First-principles data

According to rMS-RPBEl, monoclinic ordered HfSi1.25Ge0.75 [Cm] (remark: doubtful: it includes the strain energy of another functional's geometry) has a ΔHf of -0.51 eV atom⁻¹.
At the HSE06+D3 level, trigonal Sb4TeSe3Cl4 [P3m1] shows a V/N of 30.1 Å³/atom.
At the MS1 level, trigonal ordered Mg0.5Cd0.5S [P3m1] (under biaxial strain of +1% in the (10-10) plane) shows an electron effective mass m* of 0.23 m_e.
In experiments on unstrained NiFe (alloy, Fm-3m), the ordered moment is 2.6 μB (for Fe, neutron diffuse scattering). At the PBEsol+SOC level, L10 NiFe [P4/mmm] (+3.38% shear, axes [001] and [100]) shows a near-Fermi-level density of states (DOS, window half-width ≈ 0.2 eV) of 0.638 states/eV per atom, a maximum local spin moment of 2.528 μB and a largest single-atom μ_orb (magnitude) of 0.046 μB.
According to r²SCAN+SOC, tetragonal MoRh6Ga [P4/mmm] (remark: doubtful: it includes the strain energy of another functional's geometry) has a ΔHf of -0.33 eV atom⁻¹.
According to PET-OMat-S (machine-learned potential), monoclinic Co3FeNi4 [Cm] has a modulus of rigidity (Hill average) of 90.65 GPa, a VRH Young's modulus of 231.6 GPa, a Poisson's ratio from the Hill-averaged bulk and shear moduli of 0.277, a polycrystalline longitudinal elastic wave velocity vl of 5.751 km/s, an isotropic aggregate VS of 3.192 km/s and a Debye characteristic temperature from elastic data of 477.3 K.
According to DFT (r2SCAN), monoclinic CoInCu4 [Pm] has a near-Fermi-level density of states (DOS, window half-width ≈ 0.2 eV) of 0.375 states/eV per atom, a spin polarization near EF of -28.45 % and a maximum local spin moment of 1.763 μB.
According to DFT (PBEsol), orthorhombic SmYCo [Immm] (under biaxial strain of +0.5% in the (100) plane) (remark: doubtful) has a unit-cell parameter a of 3.665 angstrom, a length of lattice vector b of 6.858 angstrom, a unit-cell parameter c of 11.73 angstrom, a calculated density of 6.716 g/cm^3, a mean NN distance of 2.602 angstrom and a shortest Y–neighbor distance in the first coordination shell of 2.754 angstrom.
At the hybrid DFT (HSE06) level, Tl2GaAl2N5 [I-4m2] (on the lattice of In2GaAl2N5) shows a computed smallest valence-to-conduction band gap at the same k-point of 0.874 eV.
At the BEEF-vdW level, VGe [P213] shows a ΔHf of -0.22 eV atom⁻¹.
According to DFT (r2SCAN), rhombohedral TaNb5N6 [R3] has a V/N of 13.1 Å³/atom.
According to r²SCAN+rVV10, rhombohedral HfSeHBr [R3m] has a V/N of 18.7 Å³/atom.
According to hybrid DFT (HSE06), MgSc2Rh [P4/mmm] has a lowest ω_opt(Γ) (< 0 if imaginary) of 130.8 cm⁻¹.
At the LDA+U level, rhombohedral iron(III) bromide [R-3] (external pressure of 2 GPa) shows a computed bandgap of 1.25 eV.
At the DFT (r2SCAN) level, a freestanding sheet of HfSn2S6 (biaxially strained in plane by +1.2%) shows a mean NN distance of 2.567 angstrom, a vertical height h between the lowest and highest atoms of 2.884 angstrom, a shortest Sn–neighbor distance in the first coordination shell of 2.573 angstrom and a first-shell Sn bond distance (max.) of 2.607 angstrom.
At the TPSS level, cubic MgNbCu2 [Fm-3m] shows a near-Fermi-level density of states (DOS, window half-width ≈ 0.2 eV) of 0.547 states/eV per atom and an average vF of 4.242 10⁵ m/s.
According to r²SCAN+rVV10, trigonal Ge2HgS2Te [P-3m1] has a computed bandgap of 0.00 eV.
According to PET-OMat-S (machine-learned potential), Pd20AgAu3 [I4/mmm] has a V/N of 15.7 Å³/atom.
At the DFT (PBEsol) level, rhombohedral Zr2Ti2CN3 [R3m] (+2.4% [0001] uniaxial strain) shows a near-Fermi-level density of states (DOS, window half-width ≈ 0.2 eV) of 0.338 states/eV per atom, a strain energy of 7.208 meV per atom and a uniaxial stress (tension positive) of 9.122 GPa.
At the DFT (r2SCAN) level, triclinic Mg2CuInSe4 [P1] (ordering with P1 symmetry, 50% of pairs unlike) shows a calculated density of 4.432 g/cm^3, a mean NN distance of 2.499 angstrom, a unit-cell parameter a of 7.948 angstrom, a length of lattice vector b of 7.961 angstrom and a unit-cell parameter c of 8.325 angstrom.
According to PET-OMAD-S (machine-learned potential), orthorhombic Ga2NP [Pmn21] has a V/N of 15.2 Å³/atom.
At the SevenNet-l3i5 (machine-learned potential) level, rhombohedral SrNiPdSi [R3m] (remark: without LO-TO splitting) shows an ω_max(Γ) of 333 cm⁻¹.
At the DFT (PBEsol) level, monoclinic Sc2CuAgO4 [C2/m] shows a V/N of 13.1 Å³/atom.
At the DFT (PBEsol) level, tetragonal BaSrCu2Se2F2 [P4mm] shows a 50th-percentile optical transition energy of 5.139 eV.